First-principles data

[PBE] HfPtSi2 (Pmn21, no. 31), (100) surface, 8.2 Å thick film: DOS within ~0.2 eV of EF = 0.385 states/eV per atom
[LDA] Janus PtSSe (P3m1, no. 156), 2D slab, N = 3 layers (remark: doubtful): work function = 5.81 eV
[PBE] In2AlAsSb2 (P3m1, no. 156), Zn-for-Al substitution, substitution level 1/4: substitution energy = 0.27 eV
[optB88-vdW] CdAl4 (R-3m, no. 166), neutral Cd vacancy, Cd-rich environment, 35 atoms per supercell (remark: doubtful: it includes the strain energy of another functional's geometry): ΔEf = -0.51 eV
[r2SCAN] Au3In (Pmmn), neutral In vacancy, 32-atom cell: DOS within ~0.4 eV of EF = 0.306 states/eV per atom
[PBE] HfPtSi (Pnma, no. 62), (010) surface, 7.7 Å thick film (remark: doubtful: it includes the strain energy of another functional's geometry): specific surface energy = 2.31 J m⁻²
[PBEsol+D3(BJ)] Mg2SnSiN4 (I-4, no. 82), neutral native Si interstitial, 32-atom supercell, referenced to the pure elements (remark: doubtful: it includes the strain energy of another functional's geometry): ΔEf = 4.01 eV
[AM05] NaCl-type SnP (remark: doubtful): DOS within ~0.4 eV of EF = 0.332 states/eV per atom
[r2SCAN+rVV10] BiSbSeTe2 (P21/m), sheet, 1 layer: calculated energy band gap = 1.12 eV
[WC] spinel Ni2GeO4, neutral Ni vacancy, 28-atom supercell, referenced to the pure elements (remark: doubtful: it includes the strain energy of another functional's geometry): ΔEf = 1.84 eV
[PBE] K2As2SnS6 (P-3): unit cell dimension a = 6.783 Å, c = 7.407 Å [lab value: a = 6.717, c = 7.204 Å (293 K, diffraction)]
[LDA] anatase-type IrO2, (110) surface, 5.5 Å thick film: VBM depth below vacuum = 5.81 eV
[PBEsol] MgInAlO4 (R3m, no. 160), neutral O vacancy (next to 3 Al), periodic cell with 28 atoms: mean outward NN displacement Δr around the defect = -0.013 Å, maximum host-atom displacement Δr_max = 0.067 Å
[r2SCAN] Cu2PdSn (P21/m, no. 11), (010) surface, 4.4 Å thick film: average nearest-neighbour interatomic distance = 2.595 Å, film thickness measured between the outermost atomic centers = 2.606 Å, minimum distance between any two atoms = 2.519 Å
[r2SCAN+rVV10] ordered GaP0.5Sb0.5 (P3m1, no. 156): calculated energy band gap = 0.00 eV
[PBEsol+D3] BiSbTe3 (P21/m), sheet, 2 layers: me* = 0.08 m_0
[WC] 2H-SiC, (11-20) surface, H-passivated thin film, t = 9.3 Å: electron affinity (EA) = 2.32 eV
[PET-OMAD-S (machine-learned potential)] ScGa2 (Fd-3m, no. 227): ΔEf = -0.55 eV atom⁻¹
[HSE06@PBE] Ga2AlN3 (P3m1, no. 156), (11-20) surface, 4.7 Å thick film: calculated direct gap Eg,dir = 2.658 eV [lab value: Ga2AlN3 (alloy, P63mc): band gap 4.09 eV (film, photoluminescence peak)]
[PBE] TaNb2C3 (P-3m1, no. 164), (10-10) surface, 8.2 Å thick film: specific surface energy = 3.12 J m⁻²
[optB88-vdW] In3PAs2 (P3m1, no. 156), (11-20) surface, 8.5 Å thick film: electron affinity (EA) = 4.28 eV
[PET-MAD-S 1.6 (machine-learned potential)] ScAl2P3 (P-6m2, no. 187), (11-20) surface, 7.3 Å thick film: specific surface energy = 0.85 J m⁻²
[WC] B2 RuAl, (110) surface, 10.5 Å thick film (remark: doubtful: it includes the strain energy of another functional's geometry): specific surface energy = 2.51 J m⁻²
[PBE0] MgCdZn4O6 (R3): calculated energy band gap = 3.27 eV
[PET-OMat-S (machine-learned potential)] Ca2In2O5 (Ima2, no. 46), Hg-for-In substitution (4-fold site), substitution level 1/8: substitution energy = 3.47 eV
[PBE] TiGe3Si2N8 (Pm, no. 6), C-for-N substitution (site 2 of 8), substitution level 1/24: M_tot per cell = 1 μ_B, maximum spin magnetic moment on a single atom = 0.614 μ_B
[PBE] Sn8Sb4Br3Cl (R-3m, no. 166): E_mix (ref. Sn2SbCl and Sn2SbBr, both R-3m) = 1.528 meV atom⁻¹
[PBE] A15 Mo3Os, Au-for-Os substitution, substitution level 1/8 (remark: doubtful: it includes the strain energy of another functional's geometry): substitution energy = 0.62 eV
[HSE06] CdHg2Se3 (P3m1, no. 156), (11-20) surface, 4.3 Å thick film: electron affinity (EA) = 3.77 eV
[PBEsol] O3-type NaCrS2, (11-20) surface, 7.1 Å thick film: VBM depth below vacuum = 3.97 eV
[r2SCAN+rVV10] Ta2WNb3C3N3 (P31m, no. 157): DOS within ~0.4 eV of EF = 0.352 states/eV per atom
[RPBE] zinc-blende AlAs (F-43m), (110) surface, 16.2 Å film: electron affinity (EA) = 4.04 eV [lab value: AlAs (zincblende, F-43m): electron affinity 3.5 eV (298 K)]